Simulation summary

* CaCdGeP<sub>2</sub> [P6<sub>3</sub>mc], -1% uniaxial strain parallel to [11-20]: DFT-PBEsol (remark: without LO-TO splitting) highest-frequency Γ mode without LO–TO splitting 306 cm⁻¹
* Sc2InN3 [I4/mmm]: DFT (LDA) (remark: without LO-TO splitting) highest-frequency Γ mode without LO–TO splitting 583 cm⁻¹
* SiGe [Pmma], +3% biaxial strain in the (010) plane, other dimensions held: DFT-PBEsol (remark: without LO-TO splitting) highest-frequency Γ mode without LO–TO splitting 435 cm⁻¹ [experiment: Si0.5Ge0.5 (diamond-type random alloy, Fd-3m): highest zone-centre phonon = 490 cm⁻¹ (film, 300 K, Raman scattering)]
* Co<sub>2</sub>PtPd [Pmmm]: EAM (force field) (remark: without LO-TO splitting) highest-frequency Γ mode without LO–TO splitting 256 cm⁻¹
* In<sub>2</sub>GaAs<sub>3</sub> [P3m1], (0001)-plane biaxial strain: +4.5%, cell clamped out of plane: PET-OMat-S+D3(BJ) (machine-learned potential) (remark: without LO-TO splitting) highest-frequency Γ mode without LO–TO splitting 226 cm⁻¹
* WNi2Al [Fm-3m], at 12 GPa: DFT-PBEsol (remark: without LO-TO splitting) highest-frequency Γ mode without LO–TO splitting 339 cm⁻¹
* BeBr<sub>2</sub> (beryllium bromide) [Ibam]: MACE-MPA-0+D3(BJ) (machine-learned potential) (remark: without LO-TO splitting) highest-frequency Γ mode without LO–TO splitting 603 cm⁻¹ [experiment: highest zone-centre phonon = 585 cm⁻¹ (powder, Raman spectroscopy)]
* Fe<sub>2</sub>PtNi [Pmm2]: EAM (force field) (remark: without LO-TO splitting) highest-frequency Γ mode without LO–TO splitting 287 cm⁻¹
* MgZnO2 [Cm]: rigid-ion Morse (force field) (remark: without LO-TO splitting) highest-frequency Γ mode without LO–TO splitting 643 cm⁻¹
* B<sub>3</sub>PAs<sub>2</sub> [Imm2], +2.4% isotropic strain within the (100) plane: GFN1-xTB (tight binding) (remark: without LO-TO splitting) highest-frequency Γ mode without LO–TO splitting 710 cm⁻¹
* TiMoCSi [R3m]: PET-OMat-S (machine-learned potential) (remark: without LO-TO splitting) highest-frequency Γ mode without LO–TO splitting 656 cm⁻¹
* SiPBr [Ima2]: PET-MAD-S 1.6+D3(BJ) (machine-learned potential) (remark: doubtful: it relaxed to a cell whose proportions differ from the given one's by over 8%; without LO-TO splitting) highest-frequency Γ mode without LO–TO splitting 625 cm⁻¹